With SCAN, we obtain for Ru (-1.6% isotropic strain within the (0001) plane) a V/N of 13.1 Å^3/atom. In experiments on unstrained Ru (P63/mmc), the volume is 13.57 Å³/atom (diffraction).
With r2SCAN+D3(BJ), we obtain for monoclinic C14H4S12 (P21) (ε_[100] = -0.8%, uniaxial) (remark: doubtful: the cell isn't fully relaxed) a V/N of 15.7 Å^3/atom. Experiment gives unstrained C14H4S12 (P21) a volume of 16.21 Å³/atom (210 K, diffraction).
Calculations on trigonal NiCo2Nb3Si3 (P3m1) (ε_[0001] = +1%, uniaxial) with SevenNet-l3i5 (machine-learned potential) yield a V/N of 15.3 Å^3/atom.
With PET-MAD-S 1.6 (machine-learned potential), we obtain for rhombohedral W5Ta2 (R-3m) a V/N of 16.5 Å^3/atom.
Calculations on orthorhombic GaIn3As2Sb2 (Amm2) with r²SCAN yield a V/N of 30.3 Å^3/atom.
With PET-OMat-S (machine-learned potential), we obtain for Pb2CGe (R3m) (+1.5% uniaxial strain along [0001]) a V/N of 26.2 Å^3/atom.
Calculations on trigonal RuCrMo2N4 (P-3m1) (P-3m1 atomic arrangement with 18% mixed pairs) with GGA-PBEsol yield a V/N of 9.3 Å^3/atom.
With HISS, we obtain for orthorhombic YB (Cmcm) a V/N of 18.4 Å^3/atom.
With SevenNet-0 (machine-learned potential), we obtain for BaSb2O6 (C2/c) a V/N of 16.0 Å^3/atom. Measurements on BaSb2O6 (P-31m) find a volume of 15.59 Å³/atom (294 K, diffraction).
With GGA-PBEsol, we obtain for tetragonal Cu2Ni9Fe (P4/mmm) a V/N of 10.6 Å^3/atom.
Calculations on rhombohedral ordered In0.6Al0.4P (R3m) with PET-OMat-S (machine-learned potential) yield a V/N of 24.1 Å^3/atom.
Calculations on Nb2SeS (Cm) (+1% biaxial strain in the (001) plane) with r²SCAN yield a V/N of 17.0 Å^3/atom.
With MACE-MPA-0 (machine-learned potential), we obtain for trigonal Al5PtAgRh (P3m1) a V/N of 16.2 Å^3/atom.
With r2SCAN+rVV10, we obtain for rhombohedral NiTi (R-3m) a V/N of 13.7 Å^3/atom. In the lab, NiTi (P21/m) shows a volume of 13.64 Å³/atom (diffraction).
Calculations on Cu2In2Te3S (C2) with GGA-PBEsol yield a V/N of 27.1 Å^3/atom.
Calculations on Heusler GaCo2Ti with PET-OMat-S (machine-learned potential) yield a V/N of 12.3 Å^3/atom. As measured, GaCo2Ti (Fm-3m) has a volume of 12.47 Å³/atom (diffraction).
With GGA-PBEsol, we obtain for LaNi7O12 (Im-3) (at 6 GPa) (remark: doubtful) a V/N of 8.9 Å^3/atom.
Calculations on orthorhombic AlGa2BiN4 (Ama2) with MACE-MPA-0 (machine-learned potential) yield a V/N of 13.3 Å^3/atom.
Calculations on NbFeSb (P63mc) with SevenNet-0 (machine-learned potential) yield a V/N of 17.2 Å^3/atom.
With SevenNet-l3i5 (machine-learned potential), we obtain for rhombohedral In4Au2Pd (R-3m) a V/N of 23.3 Å^3/atom.
Calculations on tetragonal ZnCo2W (P4/mmm) with SevenNet-l3i5 (machine-learned potential) (remark: doubtful: it relaxed to a cell whose proportions differ from the given one's by over 8%) yield a V/N of 12.6 Å^3/atom.
Calculations on SrMg5Pb2O (Cm) with rMS-RPBEl yield a V/N of 23.2 Å^3/atom.
Calculations on rhombohedral Ti2WZr2C5 (R3m) with GGA-PBEsol yield a V/N of 11.1 Å^3/atom.
With r2SCAN+rVV10, we obtain for C14 TiCr2 (P63/mmc) (-1% biaxial strain in the (0001) plane) a V/N of 13.0 Å^3/atom. Experimentally, unstrained TiCr2 (P63/mmc) has a volume of 14.05 Å³/atom (diffraction).
Calculations on CuAs2O4 (P42/mbc) (+1.5% biaxial strain in the (110) plane) with r2SCAN+D3(BJ) yield a V/N of 14.8 Å^3/atom. As measured, unstrained CuAs2O4 (P42/mbc) has a volume of 14.65 Å³/atom (diffraction).
Calculations on AlIn3N4 (Amm2) with MACE-MPA-0 (machine-learned potential) yield a V/N of 15.3 Å^3/atom.
With r²SCAN, we obtain for tetragonal RuMn3Y2Si4 (P-4m2) a V/N of 16.0 Å^3/atom.
Calculations on ZrW3 (Immm) with r²SCAN yield a V/N of 17.2 Å^3/atom.
With GGA-PBEsol, we obtain for monoclinic Au5Cr (C2/m) (ε_[001] = -2%, uniaxial) a V/N of 16.5 Å^3/atom.
Calculations on tetragonal BiSrCs (P4/nmm) with r²SCAN yield a V/N of 50.6 Å^3/atom.
Calculations on B2 RuAl (Pm-3m) (-1.6% biaxial strain in the (110) plane) with MACE-MPA-0 (machine-learned potential) yield a V/N of 13.3 Å^3/atom. In experiments on unstrained RuAl (Pm-3m), the volume is 13.39 Å³/atom (diffraction).
Calculations on orthorhombic RuP (Pnma) (pressurized to 12 GPa) with PET-OMat-S (machine-learned potential) yield a V/N of 12.9 Å^3/atom.